Formula  Space group  System  Theory  Remark  Result  experiment
GeSiN2O  Cc  -1% uniaxial strain along [010]  MACE-MPA-0+D3(BJ) (machine-learned potential)  -  E(ε) − E(0) 0.606 meV per atom; uniaxial normal stress (compression negative) -1.492 GPa  -
rhombohedral CaPbF4  R-3m  (0001)-plane biaxial strain: +1%  PBEsol  -  total (electronic + ionic) dielectric constant 16.1  -
ferroelectric lithium niobate  -  -  PBEsol  -  a-axis length 5.133 Å; c 13.81 Å; density 4.674 g/cm³; average nearest-neighbour interatomic distance 1.917 Å  a = 5.148, c = 13.863 Å (hexagonal axes), density 4.628 g/cm³ (ilmenite, single crystal)
monoclinic Sn3SiO8  C2  -  SevenNet-l3i5 (machine-learned potential)  without LO-TO splitting  highest phonon wavenumber at q = 0 (without LO–TO splitting) 862 cm-1  -
NbSe2  -  sheet, +1% biaxial strain in its plane  PBEsol  -  average DOS within approximately ±0.2 eV of the Fermi level 0.922 states/eV per atom  -
orthorhombic titanium(III) phosphate  Cmcm  (010)-plane biaxial strain: +1%  PBEsol  -  volume 10.8 Å3/atom  unstrained TiPO4 (Cmcm): volume 11.09 Å³/atom (diffraction)
alpha-quartz silica  P3221  (0001)-plane biaxial strain: +1%  PBE  -  wavenumber of the lowest-lying optical phonon at the Brillouin zone centre (negative if imaginary) 107.2 cm-1; mean clamped-ion dielectric constant 2.396  unstrained SiO2 (α-quartz, P3121): electronic permittivity 2.4
orthorhombic Ru5Ni3Ge4  Pmm2  -  PBEsol  -  volume 13.1 Å3/atom  -
rock-salt BaS  Fm-3m  -  r2SCAN  -  Poisson's ratio from the Hill-averaged bulk and shear moduli 0.252; longitudinal sound velocity vl (polycrystalline) 4.346 km/s; vt (polycrystal) 2.501 km/s; θD from the mean sound velocity 256.7 K  -
α-lithium aluminate  R-3m  -  PBE+D3(BJ)  -  effective mass of electrons 0.51 m₀  -
RuO2  P42/mnm  -  optB88-vdW  -  wavenumber of the lowest-lying optical phonon at the Brillouin zone centre (negative if imaginary) 162.4 cm-1  -
cubic PtIrSi  F-43m  -  MACE-MPA-0 (machine-learned potential)  -  volume 15.2 Å3/atom  -